CuC3NH4I (P-1): theory against experiment

### Volume
| source | value | notes |
|---|---|---|
| expt. | 13.11 Å³/atom | 293 K, diffraction |
| r2SCAN+D3(BJ) | 12.36 Å³/atom | calculated |
| PET-MAD-S 1.6+D3(BJ) (machine-learned potential) | 12.18 Å³/atom | calculated |
| rVV10 | 12.64 Å³/atom | calculated |
| r2SCAN+rVV10 | 12.31 Å³/atom | calculated |
| HSE06+D3 | 12.77 Å³/atom | calculated |